Calculated properties

- cyclododecasulfur (sulphur): r²SCAN+D3(BJ) calculated lowest direct bandgap 2.547 eV
- WS2 (tungsten disulphide), 2D sheet, uniaxially strained in-plane by +2%, normal to a shortest lattice vector: MACE-MPA-0+D3(BJ) (machine-learned potential) (remark: without LO-TO splitting) highest phonon wavenumber at q = 0 (without LO–TO splitting) 423 cm⁻¹
- C8Si7Sn (space group P3m1, No. 156): DFT (PBE) calculated band-gap energy 0.76 eV
- Ru (space group Im-3m): DFT (PBEsol) density of states N(E) averaged over approximately E_F ± 0.2 eV 1.899 states/eV per atom, average Fermi velocity 3.775 10⁵ m/s
- CdS2Zn (space group P3m1, No. 156): HSE06@PBE calculated band-gap energy 2.38 eV
- Al2CuRu (space group P4/mmm, No. 123): DFT (PBEsol) E_f -0.50 eV/atom
- KYF4 (potassium yttrium tetrafluoride) (space group R-3m, No. 166), shear strain of +4.5% between the [0001] and [1-100] directions: SevenNet-0 (machine-learned potential) strain energy per atom 2.518 meV/atom, shear stress τ 1.062 GPa
- SiC (space group P-6m2): optB86b-vdW mean atomic volume 9.1 Å³/atom; vs experiment: SiC (R3m): volume = 10.35 Å³/atom (diffraction)
- Al2AsInN2 (space group I-4m2, No. 119): rev-vdW-DF2 mean atomic volume 16.1 Å³/atom
- AlBGaP3 (space group P63mc, No. 186): PBE+D3(BJ) calculated band-gap energy 0.00 eV
- MgSe5Zn4 (space group R3m, No. 160): DFT (PBEsol) E_f -0.77 eV/atom
- AlGaInSb3 (space group P3m1, No. 156): r²SCAN+D3(BJ) bulk modulus 52 GPa